Relaxed structures from a DFT study of SiGe (F-43m) with Be on 6.25% of the Ge sites (1.5×10²¹ cm⁻³); ordered alloy, periodic array of neutral dopants, at the undoped r2SCAN lattice

They can include metastable forms, forms that only their symmetry keeps from distorting, and reference structures, such as a clean host or a free molecule. Many lattices were held, and may come from another functional.

A doped cell (BeGe15Si16), relaxed in r2SCAN on the undoped crystal's lattice:
{"group": "I-43m", "cell": {"a": 11.094}, "sites": [["Be", "2a", 0, 0, 0], ["Ge", "6b", 0, 0, 0.5], ["Ge", "24g", 0.0019, 0.2478, 0.2478], ["Si", "8c", 0.1164, 0.1164, 0.1164], ["Si", "24g", 0.1254, 0.1254, 0.6259]]}
